Simulation summary

Formula & Symmetry & Method & Result & experimental value \\
\hline
yttrium gallium garnet (Y3Ga5O12) & - & r²SCAN & ion-clamped dielectric constant 3.84; ionic permittivity 8.70; real part of the refractive index 1.96; optical anisotropy Δn 0.000; normal-incidence reflectivity from ε_∞ 0.105; high-frequency polarizability α_∞ 26.9 Å³ per formula unit & electronic permittivity 3.72 (garnet), refractive index 1.931 (at 696.1 nm, minimum deviation) \\
Hf3GeO8 & I-42m & r²SCAN & ion-clamped dielectric constant 4.52; ionic permittivity 17.7; real part of the refractive index 2.13; optical anisotropy Δn 0.078; normal-incidence reflectivity from ε_∞ 0.130; high-frequency polarizability α_∞ 16.7 Å³ per formula unit & - \\
monoclinic CuMgO2 & #11 & r2SCAN and HSE06 & ion-clamped dielectric constant 4.03; ionic permittivity 6.33; real part of the refractive index 2.01; optical anisotropy Δn 0.308; normal-incidence reflectivity from ε_∞ 0.112; high-frequency polarizability α_∞ 4.75 Å³ per formula unit & - \\
trigonal AgZnCrF6 & #163 & r2SCAN+U and HSE06 & ion-clamped dielectric constant 2.36; ionic permittivity 3.49; real part of the refractive index 1.54; optical anisotropy Δn 0.045; normal-incidence reflectivity from ε_∞ 0.045; high-frequency polarizability α_∞ 9.19 Å³ per formula unit & - \\
trigonal Sr2CaSe3 & #164 & HSE06 & ion-clamped dielectric constant 4.78; real part of the refractive index 2.19; optical anisotropy Δn 0.002; normal-incidence reflectivity from ε_∞ 0.138; high-frequency polarizability α_∞ 23.0 Å³ per formula unit & - \\
trigonal Y3Ga5SiO14 & #143 & HSE06 & ion-clamped dielectric constant 3.45; real part of the refractive index 1.86; optical anisotropy Δn 0.027; normal-incidence reflectivity from ε_∞ 0.090; high-frequency polarizability α_∞ 29.3 Å³ per formula unit & - \\
rhombohedral K2Cd(SeO3)2 & #166 & r²SCAN & ion-clamped dielectric constant 3.01; ionic permittivity 5.61; real part of the refractive index 1.74; optical anisotropy Δn 0.183; normal-incidence reflectivity from ε_∞ 0.072; high-frequency polarizability α_∞ 17.0 Å³ per formula unit & - \\
Li6Sr3Ta2O11 & Pmma & HSE06 & ion-clamped dielectric constant 3.33; real part of the refractive index 1.83; optical anisotropy Δn 0.028; normal-incidence reflectivity from ε_∞ 0.085; high-frequency polarizability α_∞ 26.7 Å³ per formula unit & - \\
triclinic Ti(N3)Cl3 & #2 & r2SCAN and r2SCAN+rVV10 & ion-clamped dielectric constant 3.68; ionic permittivity 2.22; real part of the refractive index 1.92; optical anisotropy Δn 0.226; normal-incidence reflectivity from ε_∞ 0.099; high-frequency polarizability α_∞ 15.6 Å³ per formula unit & - \\
rhombohedral AlTe & #160 & r2SCAN and r2SCAN+rVV10 & ion-clamped dielectric constant 7.14; ionic permittivity 1.44; real part of the refractive index 2.67; optical anisotropy Δn 0.352; normal-incidence reflectivity from ε_∞ 0.207; high-frequency polarizability α_∞ 10.0 Å³ per formula unit & - \\
orthorhombic MgZnO2 & #33 & r²SCAN & ion-clamped dielectric constant 3.38; ionic permittivity 3.65; real part of the refractive index 1.84; optical anisotropy Δn 0.022; normal-incidence reflectivity from ε_∞ 0.087; high-frequency polarizability α_∞ 4.99 Å³ per formula unit & - \\
monoclinic NiFe2(PO4)2 & #14 & r2SCAN+U and HSE06 & ion-clamped dielectric constant 3.06; ionic permittivity 3.88; real part of the refractive index 1.75; optical anisotropy Δn 0.081; normal-incidence reflectivity from ε_∞ 0.074; high-frequency polarizability α_∞ 14.4 Å³ per formula unit & - \\